cubic perovskite PbSnO3 / BLYP / atomic volume: 14.5 Å3/atom; vs lab value: PbSnO3 (Fd-3m): volume 15.39 Å³/atom (diffraction)
SnWS2Se2 (No. 8) / rVV10 / lattice parameter along the a axis: 13.28 Å / b-axis lattice constant: 3.606 Å / c: 6.911 Å / calculated density: 6.023 g cm⁻³ / mean nearest-neighbour (NN) spacing: 2.503 Å / conventional unit cell angle β: 119.1 °